Q: What does r2SCAN+rVV10 give for Na₃SrB₅O₁₀ in P1̄?
A: The ΔHf is -2.6 eV atom⁻¹.

Task: estimate the HSE06 result for VO2F in Cc.
Answer: calculated bandgap 3.3 eV

Q: What does HSE06 give for tetragonal cesium tin bromide?
A: The calculated bandgap is 0.9 eV.

Q: What does r2SCAN+rVV10, Reuss's bound at 300 K give for KCaBi in P4/nmm?
A: The Reuss bulk modulus at 300 K from dispersion-corrected r2SCAN is 17.6 GPa.

Task: estimate the r2SCAN result for SrCa3Pt in Cmmm.
Answer: solar absorptance αs (flat surface) 36 %, plasmonic quality factor −ε1/ε2 at 633 nm 1.00, 633 nm reflectivity 65 %, luminous transmittance in daylight (10 nm film) 54 %, difference in reflectivity between polarization directions at a wavelength of 633 nm 14 points and ratio of the second-largest to the largest principal plasma energy 0.93

Task: estimate the Boltzmann equation in r2SCAN result for CdRh2O4 in Fd-3m.
Answer: ratio of coherence conductivity κc to total lattice thermal conductivity κL at 300 K (BTE with the r2SCAN functional) 2 %, average lattice thermal conductivity at 300 K (r2SCAN) 25.2 W m-1 K-1, r2SCAN Boltzmann-transport lattice thermal conductivity anisotropy (highest/lowest direction) at 300 K 1.00, smallest principal value of the lattice thermal conductivity tensor at 300 K from the Boltzmann transport equation with r²SCAN 25.24 W m-1 K-1 and average phonon linewidth-to-frequency ratio at 300 K from the Boltzmann transport equation with r2SCAN 0.5 %

Task: estimate the r2SCAN result for LuZn2Ga2 in I4/mmm.
Answer: theoretical density 8.53 g/cc, energy above the lowest-energy combination of other phases -19 meV per atom, cohesion energy 3.02 eV atom⁻¹ and electronic DOS g(EF) 0.17 per eV per atom

Task: estimate the r2SCAN+rVV10 result for 6R-lead iodide in R3̄m.
Answer: lowest zone-centre optical mode frequency 60 cm^-1, max. Gamma-point phonon frequency (incl. LO/TO splitting) 125 cm^-1 and minimum eigenvalue of the static dielectric tensor 5.52

Task: estimate the r2SCAN result for PtCd in P4/mmm.
Answer: electrical resistivity of a square nanowire 8 nm wide at 300 K (r2SCAN) 14.8 uOhm cm

Q: What does r2SCAN+rVV10 give for NbSe3 in Immm?
A: The mean atomic volume is 23 Å^3/atom.
As measured, NbSe3 (P21/m) has a volume of 21.30 Å³/atom (diffraction).

Task: estimate the r2SCAN result for BaCaPt in Pnma (no spin).
Answer: mean atomic volume 34 Å^3/atom

Task: estimate the r2SCAN result for TlBiF₆ in R3̄.
Answer: magnetic moment 0.0 μB/atom

Task: estimate the r2SCAN+rVV10 result for LiBiSe₂ in I4₁/amd.
Answer: calculated direct band gap 0.84 eV

Q: What does r2SCANh give for AsP in P3m1?
A: The mean atomic volume is 25 Å^3/atom.

Q: What does r2SCAN with the coupling to phonons give for LiPd2H2 in I4/mmm?
A: The γ (r2SCAN) is 3.17 mJ/(mol K²).

Q: What does a calculation of effective masses (r2SCAN on HSE06+D3's structure, without spin-orbit coupling) give for Y₂CBr₂ in R3̄m?
A: The ⟨mh*⟩ is 1.73 m_e, the electron effective mass for density of states calculations is 2.49 m_e, the smallest principal value of the conduction-band effective mass tensor is 0.38 m_e, the effective electron mass mn* in the direction of largest mass is 16.99 m_e, the interband spacing to the next-higher band at the electron band edge is 3.33 eV and the hole density-of-states effective mass is 5.27 m_e.

Task: estimate the r2SCAN result for NaCaBi in P63/mmc.
Answer: theoretical density 5.04 g/cc, cohesion energy 2.64 eV atom⁻¹ and electronic DOS g(EF) 0.004 per eV per atom

Task: estimate the r2SCAN result for LiOs2Be7Si2 in Cm.
Answer: ΔHf -0.3 eV atom⁻¹

Task: estimate the r2SCAN, of the electrons alone, at long wavelengths result for Hg₂Nb₂O₇ in I4₁md.
Answer: refractive index (RI) 2.561 and optical anisotropy Δn 0.053

Q: What does PBEsol give for Zr₄P₃Te in P6̄m2?
A: The mean atomic volume is 19 Å^3/atom.

Task: estimate the r2SCAN, of the electrons alone result for LiScO₂ (lithium scandate) in I4₁/amd.
Answer: refractive index (RI) 1.986 and optical anisotropy Δn 0.012

Q: What does r2SCAN give for Nb3S4 in P63/m?
A: The width of the photon-energy range with indefinite permittivity is 0.00 eV, the CIELAB chroma is 4, the L* is 71, the a* is -4, the b* (yellowness/blueness) is 0.00 and the plasma energy (minimum over polarisation directions) is 0.87 eV.

Task: estimate the r2SCAN+rVV10 result for ZrSiTe (zirconium silicon telluride) in P6̄m2.
Answer: theoretical density 5.48 g/cc, cohesion energy 5.18 eV atom⁻¹ and electronic DOS g(EF) 0.286 per eV per atom
Measurements on ZrSiTe (tetragonal, P4/nmm) find a density of 6.309 g/cm³ (X-ray density from lattice parameters).

Task: estimate the PBEsol result for NbN (niobium nitride) in P6̄2m.
Answer: electron-phonon resistivity at 300 K along the direction of highest conductivity 15.16 uOhm cm, electrical resistivity anisotropy ratio (max/min) 1.09, phonon-limited electrical resistivity at 77 K from the Ziman formula 1.02 uOhm cm, temperature coefficient of resistivity (TCR) due to electron-phonon scattering at 300 K 0.462 % per K, electron mean free time in the Drude model at 300 K 32.0 fs and PBEsol plasma energy 3.13 eV
In experiments on NbN (Fm-3m), the plasma energy is 10.6 eV (film, ellipsometry).

Q: What does DD-r2SCANH with spin-orbit coupling give for SnGe₂O₆ in P3̄1m?
A: The calculated bandgap is 4.7 eV.

Task: estimate the r2SCAN result for KSCl₆ in R3̄m.
Answer: ΔHf -0.6 eV atom⁻¹

Q: What does HSE06 give for I-copper tungsten sulfide?
A: The calculated direct band gap is 2.71 eV.

Task: estimate the r2SCAN, of the electrons alone result for tetragonal tungsten trioxide in P4/nmm.
Answer: optical anisotropy Δn 0.503 and refractive index (RI) 2.423
In the lab, WO3 (P21/c) shows a size of the birefringence of 0.42 (single crystal, 298 K, maximum birefringence, modified Chaulnes method) and a refractive index of 2.5 (single crystal, 298 K, mean of principal indices, modified Chaulnes method).

Q: What does r2SCAN+rVV10 give for UO₃ (uranium trioxide) in Cmmm?
A: The magnetic moment is 0.0 μB/atom.

Task: estimate the r2SCAN+rVV10 result for HfS₂ (hafnium disulfide) in I4₁/amd.
Answer: static k value 41
In the lab, HfS2 (CdI2 type, P-3m1) shows a static permittivity of 23.1 (in the basal plane, 298 K, from oscillator fit to reflectance, infrared reflectance).

Q: What does r2SCAN+rVV10 give for NaUO₃F in R3m?
A: The mean atomic volume is 13 Å^3/atom.

Task: estimate the r2SCAN result for HfRe₂ in P6₃/mmc.
Answer: mean atomic volume 17 Å^3/atom